Computed values

Calculations on NiCoSi₂Ge₂ (R3m) (superlattice with a 2 + 2 repeat) with GGA-PBEsol yield an atomic volume of 13.7 Å3/atom.
Calculations on Sn₂Cd₂SSe₂Te (Pmm2) (superlattice with a 4 + 4 repeat) with MACE-MPA-0 (machine-learned potential) yield an atomic volume of 26.3 Å3/atom.
Calculations on Cu₄Ag₂PtNi (P4/mmm) (superlattice with a 2 + 2 repeat) with EAM (force field) yield an atomic volume of 13.6 Å3/atom.
Calculations on AlInGa2Sb4 (P2221) (2 + 2 superlattice) with PET-OMat-S (machine-learned potential) yield an atomic volume of 25.1 Å3/atom.
With SevenNet-l3i5 (machine-learned potential), we obtain for GaAlY₆C₂ (Fm3̄m) (superlattice with a 1 + 1 repeat) an atomic volume of 23.3 Å3/atom.
With SevenNet-0 (machine-learned potential), we obtain for FeCuNi2 (P2/m) an atomic volume of 11.2 Å3/atom.
As measured, Tl2Sr (P63/mmc) has a volume of 30.53 Å³/atom (diffraction). Calculations on Tl₂Sr (P6₃/mmc) with PET-OMat-S (machine-learned potential) yield an atomic volume of 32.6 Å3/atom.
Experimentally, SnNb3 (Pm-3n) has a volume of 18.64 Å³/atom (diffraction). With MACE-MPA-0 (machine-learned potential), we obtain for cubic SnNb₃ an atomic volume of 19.0 Å3/atom.
With rVV10, we obtain for Al₂GaTiAs₄ (P4̄m2) an atomic volume of 24.3 Å3/atom.
Calculations on Cd3SSe2 (Imm2) with Stillinger-Weber (force field) yield an atomic volume of 26.7 Å3/atom.
Calculations on ZnCd₂Se₃ (P3m1) with Stillinger-Weber (force field) yield an atomic volume of 25.9 Å3/atom.
Calculations on PbSn (P4/nmm) (superlattice with a 2 + 2 repeat) with GGA-PBE yield an atomic volume of 30.0 Å3/atom.
Calculations on Mo₂VTiN₄ (P6̄m2) (superlattice with a 1 + 1 repeat) with GGA-PBEsol yield an atomic volume of 9.4 Å3/atom.
Experiment gives NbC (Fm-3m) a volume of 11.16 Å³/atom (diffraction). With MACE-MPA-0 (machine-learned potential), we obtain for NbC (P6̄m2) an atomic volume of 11.8 Å3/atom.
Measurements on AlAs (F-43m) find a volume of 22.67 Å³/atom (diffraction). With GGA-PBEsol, we obtain for wurtzite AlAs (P63mc) an atomic volume of 23.0 Å3/atom.
With DFT-LDA, we obtain for Ga₂In₂Sb₃P (P4̄2m) (superlattice with a 2 + 2 repeat) an atomic volume of 28.2 Å3/atom.
Calculations on HfZrTi2N4 (Cm) (1 + 1 superlattice) with DFT-LDA yield an atomic volume of 10.3 Å3/atom.
In experiments on TaAgO3 (R3c), the volume is 12.10 Å³/atom (diffraction). With MACE-MPA-0 (machine-learned potential), we obtain for TaAgO₃ (Pm3̄m) an atomic volume of 12.9 Å3/atom.
Calculations on Zn₄TeSSe₂ (P3m1) (superlattice with a 3 + 3 repeat) with r²SCAN yield an atomic volume of 23.4 Å3/atom.
Calculations on SnCuLa (P6₃/mmc) with GGA-PBEsol yield an atomic volume of 24.1 Å3/atom.
Calculations on Cd₂Mn₂AsPI₂ (P3m1) (superlattice with a 1 + 1 repeat) with MACE-MPA-0 (machine-learned potential) yield an atomic volume of 25.0 Å3/atom.
With GGA-PBEsol, we obtain for ZnCoOSe (P3m1) an atomic volume of 15.7 Å3/atom.
Calculations on W₃Mo₃Nb₂ (R3̄m) (superlattice with a 1 + 1 repeat) with PET-OMat-S (machine-learned potential) yield an atomic volume of 16.5 Å3/atom.
With EAM (force field), we obtain for Co₆MoW (P6̄m2) an atomic volume of 12.2 Å3/atom.
Calculations on SnPbSi2Ge4 (P3m1) (1 + 1 superlattice) with PET-OMAD-S (machine-learned potential) yield an atomic volume of 25.5 Å3/atom.
Calculations on Zn₂Co₂O₂TeSe (P3m1) (superlattice with a 2 + 2 repeat) with SevenNet-l3i5 (machine-learned potential) yield an atomic volume of 17.6 Å3/atom.
Calculations on MoGeSi (Cmmm) with PET-OMat-S (machine-learned potential) yield an atomic volume of 14.4 Å3/atom.
Calculations on ZnCd₂S₂Te (Imm2) with GGA-PBE yield an atomic volume of 27.1 Å3/atom.
With EAM (force field), we obtain for Ni₂PdPt₃Co₂ (Pmm2) an atomic volume of 12.8 Å3/atom.
Calculations on BiLa₄SbO₄ (P4/mmm) (superlattice with a 1 + 1 repeat) with MACE-MPA-0 (machine-learned potential) yield an atomic volume of 23.2 Å3/atom.
With DFT-LDA, we obtain for PdBrCl (P2/c) (superlattice with a 2 + 2 repeat) an atomic volume of 22.6 Å3/atom.
Calculations on PdAgCo₂ (P6̄m2) (superlattice with a 3 + 3 repeat) with EAM (force field) yield an atomic volume of 13.7 Å3/atom.